Simulation summary

compound	space group	system	functional	remark	result	measured
Ta₃Cu₂Al₃	P3m1, No. 156	-	DFT-PBEsol	-	atomic volume 16.2 Å3/atom	-
SrCaNCl	P3̄m1, No. 164	-	DFT (LDA)	-	atomic volume 19.7 Å3/atom	-
LiO	P4₂/mnm, No. 136	-1% biaxial strain in the (001) plane	PBEsol+D3(BJ)	doubtful: it relaxed to a cell whose proportions differ from the given one's by over 8%	energy relative to the unstrained structure 0.225 meV/atom; mean in-plane stress (negative in compression) -0.499 GPa	-
ordered Sn₀.₂₅Si₀.₇₅	P4̄m2, No. 115	-1.5% uniaxial strain along [100]	DFT-PBEsol	-	atomic volume 23.0 Å3/atom	-
Ni₇Al	I4/mmm, No. 139	-	DFT-PBEsol	-	electronic density of states near the Fermi level (within about 0.2 eV) 1.277 states/eV per atom; spin polarization ratio near the Fermi energy -68.16 %; modulus of rigidity (Hill average) 100.7 GPa; Hill-averaged Young's modulus 261.6 GPa; c11 294.7 GPa; c12 175.4 GPa	-
CsRbGeBr4	I4mm	-1% biaxial strain in the (110) plane	GW (G0W0@r2SCAN)	-	calculated minimum direct band gap 2.211 eV	-
ZnN₆	P2₁/c, No. 14	-	r2SCAN+D3(BJ)	-	lowest optical-branch frequency at the BZ center (negative for an imaginary mode) 32.93 cm^-1	-
SrCu₄Sb₂	R3̄m, No. 166	-	PET-OMat-S (machine-learned potential)	-	atomic volume 19.6 Å3/atom	-
MnCuFe₂Pt₂Ni₆	I4mm, No. 107	-	MACE-MPA-0 (machine-learned potential)	-	transverse wave speed c_T in a polycrystalline solid 2.690 km/s; Debye temperature from elastic constants 387.7 K	-
Tl2Ga2AlSb5	R3m	-	LAK	-	electronic density of states near the Fermi level (within about 0.2 eV) 0.035 states/eV per atom	-
MoPdSe4	P21/c	-	DFT-r2SCAN	-	B_0 107 GPa	-
rock-salt YN	-	+3% uniaxial strain along [001], other dimensions held	DFT-HSE06	-	lowest optical-branch frequency at the BZ center (negative for an imaginary mode) 73.10 cm^-1	-
Cd₂Zn₄S₃Te₃	P3m1, No. 156	-	DFT-PBEsol	doubtful	κ_L along the c axis at 300 K 1.696 W/mK	-
Ta₂Se₃	P2₁/m, No. 11	-1% biaxial strain in the (010) plane	DFT-r2SCAN	-	electronic density of states near the Fermi level (within about 0.2 eV) 0.392 states/eV per atom; energy relative to the unstrained structure 1.904 meV/atom; mean in-plane stress (negative in compression) -1.525 GPa	-
ordered TiS₁.₂₅Te₀.₇₅	P3m1, No. 156	-1.2% uniaxial strain along [11-20]	HSE06+D3(BJ)	-	atomic volume 20.5 Å3/atom	-
Ta₂C	P3̄1m, No. 162	-	DFT-HSE06	-	atomic volume 13.7 Å3/atom	Ta2C (P-3m1): volume 13.77 Å³/atom (293 K, diffraction)